Calculated properties

Crystal  Symmetry  Case  experiment  Theory  Remark  Result
HgTe  P3221  at 0.5 GPa  HgTe (F-43m) at ambient pressure: volume 33.50 Å³/atom (diffraction)  PET-MAD-S 1.6 (machine-learned potential)  -  atomic volume 32.3 Å³/atom
W2Ta3  Fmmm  on the lattice of W2Mo3  -  rVV10  -  calculated VBM–CBM gap 0.00 eV
Ge$_{3}$Si$_{3}$N$_{8}$  Pm  -1.5% equibiaxial strain in (100)  -  HSE06@PBE  -  calculated minimum direct band gap 5.006 eV
MoP  P$\bar{6}$m2  -1.2% equibiaxial strain in (0001)  -  DFT (PBEsol)  -  mean density of states in a window of roughly ±0.2 eV centred on E$_{F}$ 0.362 states/eV per atom; mean Fermi velocity ⟨v$_{F}$⟩ 6.597 10⁵ m/s; E$_{strain}$ 5.335 meV/atom; average in-plane stress (tensile positive) -4.940 GPa
PbZrTe$_{3}$  R3m  -  -  optB88-vdW  -  atomic volume 34.5 Å³/atom
PdPt$_{3}$Si$_{4}$  Amm2  -  -  DFT (PBE)  -  mean density of states in a window of roughly ±0.2 eV centred on E$_{F}$ 0.143 states/eV per atom
SnGeSi$_{4}$O$_{12}$  C2  -1.6% equibiaxial strain in (001)  -  rigid-ion Morse (force field)  -  E$_{strain}$ 1.617 meV/atom; average in-plane stress (tensile positive) -1.154 GPa
CuAu-I ordered InGaAs$_{2}$  P$\bar{4}$m2  [110] axis strained uniaxially by -1.5%  -  AM05  -  atomic volume 25.4 Å³/atom
Y5Co2In4  Pbam  -  -  DFT (PBE)  -  net spin moment 0.00 μB/atom
In$_{2}$Ga$_{3}$As$_{5}$  C2  -  -  SevenNet-l3i5 (machine-learned potential)  -  lowest Γ-point phonon frequency excluding acoustic modes (imaginary reported as negative) 67.94 1/cm
Sr6CN2Te  P4/mmm  -  -  DFT (PBEsol)  doubtful: the gap is so narrow that the bands may be crossed or inverted  calculated VBM–CBM gap 0.11 eV
In$_{2}$Ga$_{2}$AlSb$_{5}$  C222$_{1}$  -  -  DFT-LDA  doubtful: it includes the strain energy of another functional's geometry  relative energy E$_{rel}$ (reference: C2 ordering) 0.437 meV/atom
bcc Fe  -  [110] axis strained uniaxially by +2.25%  -  DFT-LDA  doubtful  E$_{strain}$ 4.737 meV/atom
Ba$_{4}$BiSb  I4mm  -1.6% equibiaxial strain in (001)  -  PET-MAD-S 1.6 (machine-learned potential)  -  E$_{strain}$ 3.472 meV/atom; average in-plane stress (tensile positive) -0.814 GPa
fcc Co  -  -  bulk modulus 182 GPa (300 K)  WC  -  K$_{0}$ 246 GPa
HfZr  P$\bar{6}$m2  -  -  DFT-LDA  -  mean density of states in a window of roughly ±0.2 eV centred on E$_{F}$ 0.948 states/eV per atom; mean Fermi velocity ⟨v$_{F}$⟩ 3.040 10⁵ m/s
Ta$_{3}$NbN$_{4}$O$_{4}$  Cm  -1% equibiaxial strain in (100)  -  DFT (PBEsol)  -  average electron effective mass 0.85 m_e
Zn5C2Te  P-62m  -2% biaxial strain in the (0001) plane  -  DFT (PBE)  without LO-TO splitting  highest Γ-point phonon frequency 747 1/cm
RhO$_{2}$  -  two-dimensional structure, using the PtO$_{2}$ cell parameters  -  DFT (PBE)  -  workfunction 7.23 eV
Al3B5N8  Cm  +2% uniaxial strain along [100]  -  PBEsol+D3(BJ)  doubtful  directional harmonic mean hole mass ⟨1/m$_{h}$*⟩⁻¹ 0.771 m_e
Ca2NbSnO6  Pmm2  -  -  DFT (PBEsol)  -  ρ$_{calc}$ 4.856 g/cm^3; average nearest-neighbor distance ⟨d$_{NN}$⟩ 2.073 Å; lattice parameter a 4.029 Å; cell length b 8.036 Å; lattice parameter c 4.095 Å; mean distance d$_{avg}$ of the 5 nearest atoms from the Nb site 1.989 Å
Mg$_{2}$CdZn$_{3}$O$_{6}$  P3m1  +1% equibiaxial strain in (0001)  -  DFT (PBE)  -  calculated VBM–CBM gap 0.55 eV
PbGe  I-4m2  -  -  DFT (PBE)  -  mean density of states in a window of roughly ±0.2 eV centred on E$_{F}$ 0.494 states/eV per atom
GeSc2Se2Te2  C2  C2 order  -  DFT (PBEsol)  doubtful: the gap is so narrow that the bands may be inverted  average electron effective mass 0.48 m_e